Q: What does r2SCAN+rVV10 give for Ca₄Ni₄Al [C2/m, #12] (+0.75% (010) biaxial strain)?
A: The density of states within about 0.2 eV of the Fermi level is 0.488 states/eV per atom, the energy relative to the unstrained cell is 0.779 meV/atom and the mean in-plane stress, positive in tension is 0.786 GPa.

Task: estimate the HSE result for C11b NbSi₂ [I4/mmm, #139] (strained +4.5% in shear between [100] and [001]).
Answer: density of states within about 0.2 eV of the Fermi level 0.241 states/eV per atom and mean Fermi velocity 8.640 10⁵ m/s

Q: What does r²SCAN give for SnTe [P6₃/mmc, #194] (same cell size and shape as PbTe)?
A: The density of states within about 0.2 eV of the Fermi level is 0.115 states/eV per atom, the shear modulus (Hill average) is 19.45 GPa, the Young's modulus (Hill average) is 48.18 GPa, the elastic constant C11 is 45.86 GPa, the elastic constant C12 is 16.47 GPa and the elastic constant C13 is 23.56 GPa.
As measured, unstrained SnTe (Fm-3m) has a shear modulus of 20.8 GPa (isotropic average of measured elastic constants) and a Young's modulus of 51.2 GPa (ultrasonic pulse echo).

Q: What does optB88-vdW give for NbSn₂S₃Se₃ [R3, #146] (external pressure of 4 GPa) (remark: doubtful: the average over energy may be far from the value at the Fermi level itself, and can even change the other way)?
A: The density of states within about 0.2 eV of the Fermi level is 0.239 states/eV per atom.

Task: estimate the GGA-PBEsol result for LiAgGeN₂ [P4̄m2, #115].
Answer: density of states within about 0.2 eV of the Fermi level 0.155 states/eV per atom, shear modulus (Hill average) 57.27 GPa, Young's modulus (Hill average) 147.1 GPa, elastic constant C11 222.1 GPa, elastic constant C12 82.26 GPa and elastic constant C13 70.10 GPa

Task: estimate the GGA-PBEsol result for SrNiCoSn₂ [P4/nmm, #129] (+1% biaxial strain in (001), no Poisson relaxation).
Answer: density of states within about 0.2 eV of the Fermi level 0.871 states/eV per atom, energy relative to the unstrained cell 2.114 meV/atom and mean in-plane stress, positive in tension 1.787 GPa

Task: estimate the HSEsol result for Sn3S [Pmm2] (remark: doubtful).
Answer: density of states within about 0.2 eV of the Fermi level 0.295 states/eV per atom and mean Fermi velocity 9.714 10⁵ m/s

Task: estimate the r²SCAN result for NiRh₇Pd₂ [C2, #5] (+1.6% biaxial strain in (001), no Poisson relaxation).
Answer: density of states within about 0.2 eV of the Fermi level 1.403 states/eV per atom, spin polarisation near the Fermi level -1.95 % and largest spin moment on one atom 1.016 μB

Q: What does PBEsol+SOC give for HfMnCoPt [Pmmm, #47] (-1% (001) biaxial strain)?
A: The density of states within about 0.2 eV of the Fermi level is 0.613 states/eV per atom, the largest spin moment on one atom is 3.064 μB and the largest orbital moment on one atom, in size is 0.041 μB.

Q: What does SG4 give for A15 Nb3Ge [Pm-3n] (-1.5% biaxial strain in the (111) plane, other dimensions held) (remark: doubtful: the cells may differ in a second way, such as a distortion that only some of them made, so their differences needn't come from the stated change)?
A: The density of states within about 0.2 eV of the Fermi level is 1.320 states/eV per atom.

Q: What does r²SCAN give for Hf₄CN₃ [Cmmm, #65]?
A: The density of states within about 0.2 eV of the Fermi level is 0.255 states/eV per atom.

Task: estimate the GGA-PBEsol result for Co4Al3Ni3 [P3m1].
Answer: density of states within about 0.2 eV of the Fermi level 1.017 states/eV per atom, spin polarisation near the Fermi level -46.75 % and largest spin moment on one atom 1.768 μB

Task: estimate the MS-PBEl result for Sc₂SiSe [R3̄m, #166].
Answer: density of states within about 0.2 eV of the Fermi level 0.196 states/eV per atom and mean Fermi velocity 5.463 10⁵ m/s

Q: What does OFR2 give for NbWMo [C2/m, #12] (external pressure of 16 GPa) (remark: doubtful: the average over energy may be far from the value at the Fermi level itself, and can even change the other way)?
A: The density of states within about 0.2 eV of the Fermi level is 0.469 states/eV per atom.

Task: estimate the GAM result for MgMnRu₄Ga₂ [P4/mmm, #123] (remark: doubtful).
Answer: density of states within about 0.2 eV of the Fermi level 0.810 states/eV per atom, spin polarisation near the Fermi level 42.01 % and largest spin moment on one atom 3.383 μB

Q: What does revTPSS give for CaAu₅Pb₂ [Immm, #71]?
A: The density of states within about 0.2 eV of the Fermi level is 0.324 states/eV per atom.

Q: What does mBEEF give for MnRuI₆ [C2/m, #12]?
A: The density of states within about 0.2 eV of the Fermi level is 0.460 states/eV per atom, the spin polarisation near the Fermi level is 6.89 % and the largest spin moment on one atom is 4.350 μB.

Task: estimate the r²SCAN result for TiN [P6̄m2, #187].
Answer: density of states within about 0.2 eV of the Fermi level 0.441 states/eV per atom, mean Fermi velocity 2.925 10⁵ m/s, spin polarisation near the Fermi level 39.39 %, shear modulus (Hill average) 171.3 GPa, Young's modulus (Hill average) 422.1 GPa and elastic constant C11 524.5 GPa
Experiment gives TiN (Fm-3m) a Young's modulus of 440 GPa. Experiment gives TiN (cubic, Fm-3m) a shear modulus of 192 GPa.

Task: estimate the r2SCAN+SOC result for FeIrPt₆ [I4/mmm, #139].
Answer: density of states within about 0.2 eV of the Fermi level 0.767 states/eV per atom, largest spin moment on one atom 3.444 μB and largest orbital moment on one atom, in size 0.059 μB

Task: estimate the r²SCAN result for WCu₄ [I4/m, #87].
Answer: density of states within about 0.2 eV of the Fermi level 0.643 states/eV per atom, shear modulus (Hill average) 35.95 GPa, Young's modulus (Hill average) 101.6 GPa, elastic constant C11 260.6 GPa, elastic constant C12 166.8 GPa and elastic constant C13 160.6 GPa

Q: What does rMS-RPBEl give for NbCr₃Al₂C₂ [P3m1, #156] (-1% (0001) biaxial strain) (remark: doubtful: the average over energy may be far from the value at the Fermi level itself, and can even change the other way)?
A: The density of states within about 0.2 eV of the Fermi level is 0.615 states/eV per atom.

Task: estimate the LDA result for FeMn₂S₄ [C2/m, #12].
Answer: density of states within about 0.2 eV of the Fermi level 0.695 states/eV per atom, spin polarisation near the Fermi level -3.79 % and largest spin moment on one atom 0.793 μB

Q: What does MN15-L give for GeSiCSn [Pmm2, #25]?
A: The density of states within about 0.2 eV of the Fermi level is 0.145 states/eV per atom.

Q: What does AM05 give for Ta₂Re [I4/mmm, #139] (same cell size and shape as Ta₂Cr)?
A: The density of states within about 0.2 eV of the Fermi level is 0.334 states/eV per atom and the mean Fermi velocity is 8.145 10⁵ m/s.

Q: What does GGA-PBEsol give for Y2PdMn3Sn4 [P-4m2] (on the lattice of Y2PdMn3Ga4)?
A: The density of states within about 0.2 eV of the Fermi level is 1.272 states/eV per atom, the spin polarisation near the Fermi level is -50.40 % and the largest spin moment on one atom is 2.864 μB.

Task: estimate the v2-sregTM result for Pd₃S [Cmcm, #63] (uniaxially strained by -1.5% along [100]).
Answer: density of states within about 0.2 eV of the Fermi level 0.374 states/eV per atom

Task: estimate the GGA-PBEsol result for Ba3Al2In4 [C2/m].
Answer: density of states within about 0.2 eV of the Fermi level 0.510 states/eV per atom

Task: estimate the MVS result for Mn₆FeInO₂ [Fm3̄m, #225] (-3.6% (001) biaxial strain).
Answer: density of states within about 0.2 eV of the Fermi level 0.539 states/eV per atom, spin polarisation near the Fermi level -39.63 % and largest spin moment on one atom 3.793 μB

Task: estimate the SG4 result for W₂Co₂NiRh [C2, #5].
Answer: density of states within about 0.2 eV of the Fermi level 1.057 states/eV per atom

Q: What does r²SCAN give for Mn₂Zr₂CSn₂ [I4/mmm, #139]?
A: The density of states within about 0.2 eV of the Fermi level is 0.489 states/eV per atom, the spin polarisation near the Fermi level is -40.20 % and the largest spin moment on one atom is 3.408 μB.

Task: estimate the r²SCAN result for AlMnPd₆ [P4/mmm, #123].
Answer: density of states within about 0.2 eV of the Fermi level 0.785 states/eV per atom, spin polarisation near the Fermi level -11.44 %, shear modulus (Hill average) 41.18 GPa, Young's modulus (Hill average) 114.3 GPa, elastic constant C11 257.6 GPa and elastic constant C12 96.53 GPa

Q: What does LDA give for ScRh2NiB [P4/mmm]?
A: The density of states within about 0.2 eV of the Fermi level is 0.055 states/eV per atom.